[hybrid DFT (HSE06)] CuZnAs (space group P63mc, hexagonal) (remark: doubtful): calculated band gap = 0.3 eV
[rVV10] C5H8Se3 (space group C2/c), on the lattice of C5H8Te3: mean electron effective mass = 2.26 m_e
[GW (G0W0@r²SCAN)] LaAu2AlO4 (space group C2/m, monoclinic): calculated smallest direct gap = 2.588 eV
[DFT-LDA] RbCdCl2Br (space group P4/mmm, tetragonal): bulk modulus = 41 GPa
[hybrid DFT (HSE06)] Li2GeO3 (space group Imm2, orthorhombic): volume = 10 Å³/atom; vs measured: Li2GeO3 (Cmc21): volume = 10.66 Å³/atom (diffraction)
[hybrid DFT (HSE06)] Sr2Zn3Al5 (space group P-4m2, tetragonal), biaxial ε∥ = -3%, (110) plane: calculated band gap = 0.0 eV
[HISS] YAlC (space group Cmcm): calculated band gap = 0.0 eV
[DFT-LDA] Heusler Co2FeGe (space group Fm-3m, cubic): volume = 11 Å³/atom
[mBEEF] PdNi3Ge2 (space group P4mm, tetragonal): density of states within about 0.2 eV of the Fermi level = 0.192 states/eV per atom
[DFT (r2SCAN)] SrSn4Se4S (space group Immm, orthorhombic) (remark: doubtful: the gap is so narrow that the bands may be inverted): hole mass (harmonic mean over directions) = 0.088 m_e
[DFT (PBEsol)] TaPt2S4Te2 (space group C2/m, monoclinic), biaxial ε∥ = +1.5%, (001) plane: density of states within about 0.2 eV of the Fermi level = 0.554 states/eV per atom, energy relative to the unstrained cell = 3.797 meV/atom, mean in-plane stress, positive in tension = 1.927 GPa
[DFT (r2SCAN)] Pb2SnTiO6 (space group P4/mmm, tetragonal): density = 8.696 g/cm³, mean distance to the nearest neighbour = 2.140 Å, lattice constant a = 4.021 Å, lattice constant c = 7.995 Å, mean distance from the Sn site to its 6 nearest neighbours = 2.030 Å
[DFT (PBEsol)] CoNi4 (space group R-3m, rhombohedral), ε_[0001] = +2.4%, uniaxial: volume = 11 Å³/atom
[DFT (PBEsol)] H4SnNCl3 (space group R3, rhombohedral): formation energy = -0.8 eV/atom
[vdW-DF3-opt2] C5H14ClN3 (space group P21/c, monoclinic), at 6 GPa: volume = 7 Å³/atom; vs measured: C5H14ClN3 (P21/c) at ambient pressure: volume = 8.96 Å³/atom (143 K, diffraction)
[rev-vdW-DF2] PNO2H6 (space group C2/m, monoclinic): density of states within about 0.2 eV of the Fermi level = 0.539 states/eV per atom
[hybrid DFT (HSE06)] orthorhombic perovskite MgTiO3 (space group Pnma): bulk modulus = 206 GPa; vs measured: MgTiO3 (R-3): bulk modulus = 161 GPa (single crystal, high-pressure single-crystal X-ray diffraction)
[SG4] Fe7Mn3 (space group P3m1, trigonal): calculated band gap = 0.0 eV
[DFT (r2SCAN)] AuPbBi (space group P3m1, trigonal), biaxial ε∥ = +2%, (0001) plane: lattice constant a = 4.571 Å, lattice constant c = 4.973 Å, density = 11.31 g/cm³, mean distance to the nearest neighbour = 2.878 Å, shortest distance from Au to its first shell of neighbours = 2.836 Å, longest distance from Au to its first shell of neighbours = 2.960 Å
[HISS] ZrSn (space group Cmcm, orthorhombic): calculated band gap = 0.0 eV
[hybrid DFT (HSE06)] CoNi5 (space group P4/mmm), +1.5% biaxial strain in the (001) plane, other dimensions held: calculated band gap = 0.0 eV
[BEEF-vdW] La4SnPTe2 (space group P2/m, monoclinic): density of states within about 0.2 eV of the Fermi level = 0.420 states/eV per atom
[AM05] LuNiGa2 (space group Cmcm, orthorhombic) (remark: doubtful: the average over energy may be far from the value at the Fermi level itself, and can even change the other way): density of states within about 0.2 eV of the Fermi level = 0.374 states/eV per atom
[r²SCAN+D3(BJ)] C10H8Br2Cl2N2Pt (space group P-1, triclinic), at 1 GPa (remark: without LO-TO splitting): highest zone-center phonon frequency = 3223 cm-1